DFT results

1. TaS2, neutral S vacancy in a sheet, 36-atom cell, S-rich: PET-OMat-S (machine-learned potential) formation energy E_f 2.37 eV
2. intermetallic TaMn2Al [Fm-3m]: GGA-PBEsol heat of formation -0.31 eV/atom
3. (11-20) SiGe surface [R-3m], H-terminated 5.9 Å slab: GGA-PBE CBM depth below vacuum 3.13 eV
4. (010) Al2Ga2P2AsSb surface [Cm], 6.0 Å thin film: HSE06@PBE (remark: doubtful: the step to a band edge, which was taken from another method's bands, may not hold here) theoretical energy gap 0.75 eV
5. magnesium zinc aluminum sulfide MgZnAl4S8 [F-43m]: MACE-MPA-0 (machine-learned potential) Θ_D (elastic) 469.9 K
6. (11-20) Ga2SbBi surface [R3m], 9.0 Å thin film: GGA-PBE CBM depth below vacuum 3.98 eV
7. hafnium tungsten antimonide Hf3W3Sb2 [R32]: GGA-PBEsol cell length a 7.426 Å, lattice constant c 9.148 Å
8. intermetallic CoNiAl [P3m1], point defect Ni_Co×, 27-atom host supercell, chemical potentials taken from the elemental phases: GGA-PBEsol formation energy E_f -0.25 eV
9. CuAu-ordered InAlAs2, point defect Li_i×, 32-atom host supercell, chemical potentials taken from the elemental phases: GGA-PBE formation energy E_f 0.22 eV
10. PdSi [P213], (001) surface, 4.9 Å film: GGA-PBEsol (remark: doubtful: it includes the strain energy of another functional's geometry) E_surf 0.84 J/m^2
11. WMoS3Se [P3m1]: GGA-PBE theoretical width of the largest electronic gap close to E_F 0.699 eV, theoretical energy gap between occupied and unoccupied states 0.699 eV
12. wurtzite AlN [P6_3mc], point defect V_N×, 48-atom supercell: DFT-LDA total spin magnetic moment of the cell 1 Bohr magnetons, highest spin magnetic moment among all atomic sites 0.409 Bohr magnetons
13. LaYAl2O6 [R32], neutral O vacancy (6-fold site), 40-atom cell, from the pure elements: DFT-LDA (remark: doubtful: it includes the strain energy of another functional's geometry) formation energy E_f 6.89 eV
14. intermetallic Ta3Nb2 [C2/m], point defect Pb_Ta (site 2 of 2), substituted fraction x = 1/15: GGA-PBEsol average DOS within approximately ±0.4 eV of the Fermi level 1.049 states/eV per atom
15. (0001) intermetallic PtAu2Cu9 surface [P-3m1], 6.4 Å thin film: GGA-PBE (remark: doubtful: it includes the strain energy of another functional's geometry) E_surf 1.46 J/m^2
16. calcium nitride CaN2 [I4/mmm], point defect P_N, substituted fraction x = 1/16: DFT-LDA (remark: doubtful: it includes the strain energy of another functional's geometry) substitution energy E_sub 1.46 eV
17. Sn4S3Se [Pm], freestanding sheet, layer count 2: HSE06@PBE (remark: doubtful) ionization energy 4.39 eV
18. Y2LuScTa4O16 [C2]: MACE-MPA-0 (machine-learned potential) polycrystalline transverse sound velocity 2.859 km/s, Θ_D (elastic) 414.5 K
19. A15 V3Al: GGA-PBEsol cell length a 4.764 Å; vs measured: a = 4.83 Å (X-ray powder diffraction)
20. (110) vacancy-ordered double perovskite Cs2HfCl6 surface, 10.9 Å thin film: HSE06@PBE ionization energy 8.12 eV
21. Sc2Ge2S5 [P-3m1], freestanding sheet, layer count 2: rev-vdW-DF2 ionization energy 6.23 eV
22. intermetallic Ni3Sn2 [Pnma]: GGA-PBEsol cell length a 7.060 Å, b-axis length 5.147 Å, lattice constant c 8.069 Å, density 9.367 g/cc, average nearest-neighbour interatomic distance 2.510 Å, closest atom–atom distance 2.472 Å; vs measured: a = 7.121, b = 5.193, c = 8.145 Å (powder XRD, on the paper's own axes)
23. (010) orthorhombic BaI2 surface, 10.9 Å thin film: r²SCAN CBM depth below vacuum 2.39 eV
24. Sn3S5Se [P3m1], point defect P_S (site 1 of 5), substituted fraction x = 1/20: DFT-LDA (remark: doubtful: the moment doesn't fit the electron count, so bands are partly filled on this k-mesh) total spin magnetic moment of the cell 0.822 Bohr magnetons, highest spin magnetic moment among all atomic sites 0.141 Bohr magnetons
25. (11-20) GaAlNAs surface [P3m1], 5.3 Å thin film: r²SCAN ionization energy 5.23 eV
26. TiSnSSe3 [Pm], point defect Sc_Ti, with 12.5% scandium: r2SCAN+D3(BJ) (remark: doubtful) average DOS within approximately ±0.4 eV of the Fermi level 0.236 states/eV per atom
27. (110) zinc blende CdTe surface [F-43m], 4.7 Å thin film: GGA-PBE ionization energy 5.40 eV; vs measured: ionisation energy 5.78 eV ((110) face)
28. (11-20) intermetallic Cu2CdSn surface [P-6m2], 6.3 Å thin film: GGA-PBEsol (remark: doubtful: it includes the strain energy of another functional's geometry) E_surf 0.91 J/m^2
29. GaAlP2 [P3m1], Hg substituting for Al, 1 in 9: revPBE+D3 (remark: doubtful: it includes the strain energy of another functional's geometry) substitution energy E_sub 2.34 eV
30. MgZnSSe [P3m1], point defect Sb_Se, substituted fraction x = 1/9: GGA-PBEsol substitution energy E_sub 2.75 eV
31. Fe3Co2Ni [Cmmm], (010) surface, 5.8 Å film: GGA-PBE work function Φ 4.76 eV
32. (110) B2 TiZn surface [Pm-3m], 10.9 Å thin film: optB88-vdW work function Φ 4.61 eV